DFT-r2SCAN gives TlAuCs2I6 (P4/mmm) (under 8 GPa) a volume per atom of 35 A^3/atom.
DFT-PBEsol gives GaB2N2P (P3m1) a second-order elastic constant C13 of 83.65 GPa, a second-order elastic constant C33 of 530.1 GPa, a second-order elastic constant C44 of 131.0 GPa, an isotropic Poisson ratio (VRH) of 0.253, a Vickers hardness HV from an empirical formula of 18.71 GPa and a polycrystalline longitudinal sound velocity of 9.328 km/s.
DFT (LDA) predicts that L10 PdPt (-0.75% biaxial strain parallel to (001)) has a near-Fermi-level density of states (DOS, window half-width ≈ 0.2 eV) of 1.918 states/eV per atom and a Fermi-surface average of vF of 3.266 10⁵ m/s.
MACE-MPA-0 (machine-learned potential) gives PdFe (Pm-3m) (remark: not the ground state) a volume per atom of 14 A^3/atom.
DFT (LDA) gives beta′-AgZn (Pm-3m) a near-Fermi-level density of states (DOS, window half-width ≈ 0.2 eV) of 0.245 states/eV per atom and a Fermi-surface average of vF of 15.05 10⁵ m/s.
rev-vdW-DF2 predicts that Sn2OF2 (C2/m) has a lattice constant a of 9.210 Å, a unit-cell edge length b of 7.905 Å, a c of 5.180 Å, a density ρ of 5.184 g cm⁻³, a mean NN distance of 2.136 Å and a β (conventional cell) of 98.07 °. Experiment gives Sn2OF2 (C2/m) a = 9.296, b = 8.076, c = 5.074 Å (diffraction structure determination, on the paper's own axes) and a density of 5.11 g/cm³ (single crystal, measured density).
rev-vdW-DF2 predicts that In2B2N3P (P-6m2) has a volume per atom of 16 A^3/atom.
DFT-PBE gives L10 FeNi (P4/mmm) (-0.5% biaxial strain parallel to (001)) (remark: without LO-TO splitting) a top zone-centre optical mode of 286 cm^-1.